First-principles data

Compound	Space group	System	measured	Functional	Remark	Result
Sc6OsTe2	P-62m	I substituting for Te, 1 in 6	-	DFT-HSE06	-	mean density of states in a window of roughly ±0.4 eV centred on E_F 0.660 states/eV per atom
Sr2ZnReO6	I4/m	-	volume 12.46 Å³/atom (diffraction)	DFT-PBEsol	-	average volume per atom 12.3 Å3/atom
SnGe4Se2Te3	R3m	Sb_Se defect (site 1 of 2), site fraction 1/8	-	DFT-HSE06	-	calculated energy gap between occupied and unoccupied states 0.000 eV
MoNi9Al2	P4/mmm	-	-	AM05	-	mean density of states in a window of roughly ±0.4 eV centred on E_F 0.673 states/eV per atom
monoclinic YAM	-	V_O^{0} defect (site 4 of 9), 60-atom cell, chemical potentials of the pure elements	-	DFT-r2SCAN	-	E_f 6.57 eV
Fe2AlSi	Pm-3m	-	-	DFT (LDA)	-	mean density of states in a window of roughly ±0.4 eV centred on E_F 0.847 states/eV per atom
Sc4PdNi3	R-3m	Ag_Pd defect, site fraction 1/4	-	r²SCAN+SOC	doubtful: it includes the strain energy of another functional's geometry	energy of substitution 1.42 eV
Co2Al5	P6_3/mmc	-	formation enthalpy -70 kcal/mol (hexagonal)	DFT-PBEsol	-	E_f -0.48 eV per atom
Ca2La2Ir8As7P	I4mm	-	-	PET-OMat-S (machine-learned potential)	-	average volume per atom 19.2 Å3/atom
(111)-oriented iron surface	Fm-3m	5.9 Å slab	-	DFT (LDA)	doubtful	net magnetic moment μ 0.00 μB per atom
Ga6PAs2Sb3	P3m1	O_i^{0} defect, 48-atom cell, chemical potentials of the pure elements	-	DFT-PBEsol	-	E_f -1.31 eV
Ba2Sr2Pd	P4/mmm	V_Pd^{0} defect, 30-site supercell	-	DFT-r2SCAN	-	mean density of states in a window of roughly ±0.4 eV centred on E_F 0.878 states/eV per atom
Nb2Cr3Al	R-3m	V_Nb^{0} defect, 24-site supercell	-	DFT-r2SCAN	-	average outward displacement of the defect's nearest neighbors -0.003 angstrom; largest displacement magnitude among host-lattice atoms 0.040 angstrom
(100)-oriented BaMgO2 surface	P4/nmm	5.9 Å slab	-	PBEsol+D3	doubtful: it includes the strain energy of another functional's geometry	E_surf 1.21 J m⁻²
RhAl6Ge2	P31m	V_Ge^{0} defect, 54-atom cell, chemical potentials of the pure elements	-	PET-OMat-S (machine-learned potential)	-	E_f 0.89 eV
(11-20)-oriented Ni3Ag3Sn2 surface	R-3m	8.7 Å slab	-	r²SCAN+rVV10	-	work function 4.59 eV